{"compound": "TlCeCuSe₃", "space_group": "Cmcm, #63", "method": "HSE06 hybrid DFT", "calculated least direct gap [eV]": 1.40, "calculated band gap with spin-orbit coupling [eV]": 1.12, "calculated least direct gap with spin-orbit coupling [eV]": 1.27}
{"compound": "MgMnHfS4", "space_group": "Imma", "method": "r2SCAN meta-GGA", "bulk over shear modulus": 2.80, "longitudinal sound speed [km/s]": 4.96, "transverse sound speed [km/s]": 2.44, "mean sound speed [km/s]": 2.74, "Debye temperature [K]": 294, "minimum lattice thermal conductivity [W/(m K)]": 0.71}
{"compound": "Mg2AuGa8", "space_group": "P4/mmm", "method": "r2SCAN meta-GGA", "shear modulus [GPa]": 6.2, "Young's modulus [GPa]": 18.1, "Poisson ratio": 0.45, "density [g/cm³]": 6.66, "hydrostatic bulk modulus [GPa]": 62.5, "universal anisotropy index": 6.7}
{"compound": "La₂CoCu₃", "space_group": "Pmm2, #25", "method": "r2SCAN meta-GGA", "states at the Fermi level [per eV per atom]": 0.64}
{"compound": "InTiIrO6", "space_group": "P42nm", "method": "r2SCAN meta-GGA", "energy of formation [eV/atom]": -1.88}
{"compound": "Hf₄ZnSnC₂", "space_group": "P-6m2, #187", "method": "r2SCAN meta-GGA", "absorption of a small sphere in water (400 to 700 nm) [μm²/μm³]": 18, "absorption of a small sphere in water (700 to 1350 nm) [μm²/μm³]": 5.7}
{"compound": "ErCrO3", "space_group": "Pnma", "experiment": "band gap = 3.28 eV (powder, UV-Vis diffuse reflectance)", "method": "HSE06 hybrid DFT", "remark": "4f levels left out", "calculated least direct gap [eV]": 4.51}
{"compound": "Sc₆GeTe₂Se₃", "space_group": "C2/m, #12", "method": "r2SCAN meta-GGA", "states at the Fermi level [per eV per atom]": 0.49}
{"compound": "Hf₃ZnAl₃", "space_group": "C2/m, #12", "method": "r2SCAN meta-GGA", "energy of formation [eV/atom]": -0.39}
{"compound": "Sc₃RhB₇", "space_group": "Cmcm, #63", "method": "r2SCAN meta-GGA", "states at the Fermi level [per eV per atom]": 0.27}
{"compound": "VO2(M1)", "space_group": "P21/c", "experiment": "density = 4.65 g/cm³ (specific gravity)", "method": "r2SCAN+U", "density [g/cm³]": 4.64}
{"compound": "SrPt₃Ge", "space_group": "P4/nmm, #129", "method": "r2SCAN meta-GGA", "energy of formation [eV/atom]": -0.78}
{"compound": "MgCr₂HfS₆", "space_group": "R3, #146", "method": "r2SCAN meta-GGA", "Curie temperature [K]": 70, "mean field temperature [K]": 97, "Curie Weiss temperature [K]": 96, "magnon bandwidth [meV]": 33, "spin wave stiffness [meV Å²]": 59, "exchange stiffness [pJ/m]": 0.76}
{"compound": "Y4Ru2In5", "space_group": "P2/m", "method": "r2SCAN meta-GGA", "electrons per atom (filled shells, In 5p)": 2.1, "band centre from the Fermi level (filled shells, In 5p) [eV]": -2.37}
{"compound": "Rb₂CaP₄O₁₂", "space_group": "I-4, #82", "method": "r2SCAN meta-GGA", "mean electron mass [m_e]": 0.54}
{"compound": "Ir₂InGa₂", "space_group": "P4/mbm, #127", "method": "r2SCAN meta-GGA", "permittivity at 633 nm (ε1)": 1.3, "permittivity at 633 nm (ε2)": 15}